Simulation summary

With PET-OMat-S (machine-learned potential), we obtain for In2Si2O7 (Fd-3m) an atomic volume of 9.9 Å³/atom. In the lab, In2Si2O7 (C2/m) shows a volume of 11.89 Å³/atom (300 K, diffraction).
Calculations on In2Al4As5P (P3m1) with PET-MAD-S 1.6 (machine-learned potential) yield a lowest zone-center optical phonon frequency (negative if imaginary) of 34.57 cm^-1.
With r²SCAN+D3(BJ), we obtain for CuAgIrBr6 (R3) an atomic volume of 25.1 Å³/atom.
With HSE, we obtain for MnCoSe2 (P-4m2) (remark: doubtful: it includes the strain energy of another functional's geometry) a ΔE_f of -0.59 eV atom⁻¹.
Calculations on SrCu3Ge4O12 (Im-3) with revTPSS (remark: doubtful) yield a direction-averaged hole mass m_h (harmonic mean) of 4.231 m0.
Calculations on Ge2W (I4/mmm) with DFT-LDA yield a D(E) averaged from about 0.2 eV below to about 0.2 eV above E_F of 0.288 states/eV per atom and a Fermi velocity averaged over the Fermi surface of 4.578 10⁵ m/s.
Calculations on rock-salt NaCl (Fm-3m) with SevenNet-0 (machine-learned potential) yield a VRH shear modulus G of 13.86 GPa, a Hill-averaged Young's modulus of 35.22 GPa, a second-order elastic constant C11 of 48.98 GPa, a second-order elastic constant C12 of 13.87 GPa, a second-order elastic constant C44 of 11.83 GPa and a Poisson's ratio (Voigt–Reuss–Hill average) of 0.271. Measurements on it find a shear modulus of 14.7 GPa (halite, 298 K), a Young's modulus of 41.07 GPa, a C11 of 48.5 GPa (rocksalt), a C12 of 12.7 GPa (NaCl type, single crystal), a C44 of 13 GPa (single crystal) and a Poisson's ratio of 0.25 (298 K).
Calculations on Ca2BiI (Imma) with r²SCAN yield an atomic volume of 35.2 Å³/atom.